DFT results

PBE+D2 gives L12 scandium trialuminide (#221) (external pressure of 10 GPa) (remark: without LO-TO splitting) a top optical phonon of 377 cm⁻¹.

In the lab, unstrained NaRhO2 (R-3m) shows a band gap of 1.8 eV (298 K, UV-vis diffuse reflectance). MS2 gives O3-NaRhO2 (R-3m) (-4.5% biaxial strain in the (0001) plane) a computed smallest direct gap of 2.165 eV.